DFT results

formula, symmetry, measured, method, average volume per atom [Å3/atom]
Cu3Se2, P-421m, volume 17.54 Å³/atom (diffraction), PET-OMat-S (machine-learned potential), 17.7